Calculated properties

Q: What does DFT (PBEsol) give for ZnPt3O6 (Cmmm) (temperature: 300)?
A: The c-axis lattice thermal conductivity at 300 K (BTE, PBEsol) is 29.93 W m⁻¹ K⁻¹.

Task: estimate the DFT (PBEsol) result for TiGeO₄ (#65) (temperature: 300, grain: 20).
Answer: c-axis lattice thermal conductivity at 300 K (BTE, PBEsol) 24.63 W m⁻¹ K⁻¹

Q: What does DFT (PBEsol) give for kesterite Ag2ZnGeS4 (I-4) (temperature: 300)?
A: The c-axis lattice thermal conductivity at 300 K (BTE, PBEsol) is 0.89 W m⁻¹ K⁻¹.

Q: What does DFT (PBEsol) give for LiGaSe2 (Pna21) (temperature: 300)?
A: The c-axis lattice thermal conductivity at 300 K (BTE, PBEsol) is 5.69 W m⁻¹ K⁻¹.

Task: estimate the DFT (PBEsol) result for In7AlP8 (F-43m) (temperature: 300).
Answer: c-axis lattice thermal conductivity at 300 K (BTE, PBEsol) 33.43 W m⁻¹ K⁻¹

Task: estimate the DFT (PBEsol) result for hexagonal yttrium oxide sulfide (#164) (temperature: 300).
Answer: c-axis lattice thermal conductivity at 300 K (BTE, PBEsol) 12.12 W m⁻¹ K⁻¹

Q: What does DFT (PBEsol) give for chalcopyrite magnesium silicon arsenide (temperature: 300)?
A: The c-axis lattice thermal conductivity at 300 K (BTE, PBEsol) is 10.90 W m⁻¹ K⁻¹.

Task: estimate the DFT (PBEsol) result for Bi₂Ca₃Ge₃O₁₂ (#230) (temperature: 300).
Answer: c-axis lattice thermal conductivity at 300 K (BTE, PBEsol) 1.45 W m⁻¹ K⁻¹

Task: estimate the DFT (PBEsol) result for GaSi₂Sb (#122) (temperature: 300).
Answer: c-axis lattice thermal conductivity at 300 K (BTE, PBEsol) 39.58 W m⁻¹ K⁻¹

Q: What does DFT (PBEsol) give for wolframite-type magnesium molybdate (temperature: 300, grain: 20)?
A: The c-axis lattice thermal conductivity at 300 K (BTE, PBEsol) is 8.65 W m⁻¹ K⁻¹.

Task: estimate the DFT (PBEsol) result for GeSi₇ (#215) (temperature: 300).
Answer: c-axis lattice thermal conductivity at 300 K (BTE, PBEsol) 54.00 W m⁻¹ K⁻¹

Q: What does DFT (PBEsol) give for Mg4Te3S (Pmm2) (temperature: 300)?
A: The c-axis lattice thermal conductivity at 300 K (BTE, PBEsol) is 4.89 W m⁻¹ K⁻¹.

Q: What does DFT (PBEsol) give for orthorhombic perovskite calcium titanium oxide (temperature: 300)?
A: The c-axis lattice thermal conductivity at 300 K (BTE, PBEsol) is 3.18 W m⁻¹ K⁻¹.
Measurements on it find a thermal conductivity of 4.06 W/(m K) (polycrystal, 95.2% dense, 320 K, less the electrons' part, laser flash).

Q: What does DFT (PBEsol) give for Zn₂GeSiN₄ (#31) (temperature: 300)?
A: The c-axis lattice thermal conductivity at 300 K (BTE, PBEsol) is 62.37 W m⁻¹ K⁻¹.

Task: estimate the DFT (PBEsol) result for Hg₂GeSiP₄ (#82) (temperature: 300).
Answer: c-axis lattice thermal conductivity at 300 K (BTE, PBEsol) 2.65 W m⁻¹ K⁻¹

Task: estimate the DFT (PBEsol) result for Al₃Ba₃N₅ (#2) (temperature: 300).
Answer: c-axis lattice thermal conductivity at 300 K (BTE, PBEsol) 4.18 W m⁻¹ K⁻¹

Task: estimate the DFT (PBEsol) result for xenotime-type lutetium arsenate (temperature: 300).
Answer: c-axis lattice thermal conductivity at 300 K (BTE, PBEsol) 11.13 W m⁻¹ K⁻¹

Task: estimate the DFT (PBEsol) result for HfCa₆S₈ (#225) (temperature: 300).
Answer: c-axis lattice thermal conductivity at 300 K (BTE, PBEsol) 5.58 W m⁻¹ K⁻¹

Q: What does DFT (PBEsol) give for chalcopyrite cadmium silicon arsenide (temperature: 300)?
A: The c-axis lattice thermal conductivity at 300 K (BTE, PBEsol) is 5.89 W m⁻¹ K⁻¹.

Q: What does DFT (PBEsol) give for InScO₃ (#185) (temperature: 300)?
A: The c-axis lattice thermal conductivity at 300 K (BTE, PBEsol) is 3.08 W m⁻¹ K⁻¹.

Q: What does DFT (PBEsol) give for Mg2CdZn2S5 (I-4m2) (temperature: 300)?
A: The c-axis lattice thermal conductivity at 300 K (BTE, PBEsol) is 6.21 W m⁻¹ K⁻¹.

Q: What does DFT (PBEsol) give for Cd5Se4S (I-4) (temperature: 300)?
A: The c-axis lattice thermal conductivity at 300 K (BTE, PBEsol) is 6.87 W m⁻¹ K⁻¹.

Q: What does DFT (PBEsol) give for In₇Te₁₀ (#155) (temperature: 300)?
A: The c-axis lattice thermal conductivity at 300 K (BTE, PBEsol) is 0.36 W m⁻¹ K⁻¹.

Q: What does DFT (PBEsol) give for InZn₂AgTe₄ (#121) (temperature: 300)?
A: The c-axis lattice thermal conductivity at 300 K (BTE, PBEsol) is 4.20 W m⁻¹ K⁻¹.

Q: What does DFT (PBEsol) give for La2W2O9 (P-1) (temperature: 300)?
A: The c-axis lattice thermal conductivity at 300 K (BTE, PBEsol) is 1.89 W m⁻¹ K⁻¹.

Q: What does DFT (PBEsol) give for Tm3Sc2Al3O12 (Ia-3d) (temperature: 300, grain: 20)?
A: The c-axis lattice thermal conductivity at 300 K (BTE, PBEsol) is 3.99 W m⁻¹ K⁻¹.

Q: What does DFT (PBEsol) give for CuZn2GaTe4 (I-42m) (temperature: 300)?
A: The c-axis lattice thermal conductivity at 300 K (BTE, PBEsol) is 12.01 W m⁻¹ K⁻¹.

Q: What does DFT (PBEsol) give for In₄Se₃ (tetraindium triselenide) (#58) (temperature: 300)?
A: The c-axis lattice thermal conductivity at 300 K (BTE, PBEsol) is 0.94 W m⁻¹ K⁻¹.
Experiment gives it a thermal conductivity of 0.84 W/(m K) (polycrystal, 323 K, less the electrons' part, laser flash).

Task: estimate the DFT (PBEsol) result for Mg3ZnTe4 (P-43m) (temperature: 300).
Answer: c-axis lattice thermal conductivity at 300 K (BTE, PBEsol) 8.32 W m⁻¹ K⁻¹

Task: estimate the DFT (PBEsol) result for chalcopyrite SnMgAs₂ (#122) (temperature: 300).
Answer: c-axis lattice thermal conductivity at 300 K (BTE, PBEsol) 9.29 W m⁻¹ K⁻¹

Q: What does DFT (PBEsol) give for GeTe₂O₆ (#14) (temperature: 300)?
A: The c-axis lattice thermal conductivity at 300 K (BTE, PBEsol) is 4.92 W m⁻¹ K⁻¹.

Task: estimate the DFT (PBEsol) result for AlZnSbTe (#160) (temperature: 300).
Answer: c-axis lattice thermal conductivity at 300 K (BTE, PBEsol) 13.51 W m⁻¹ K⁻¹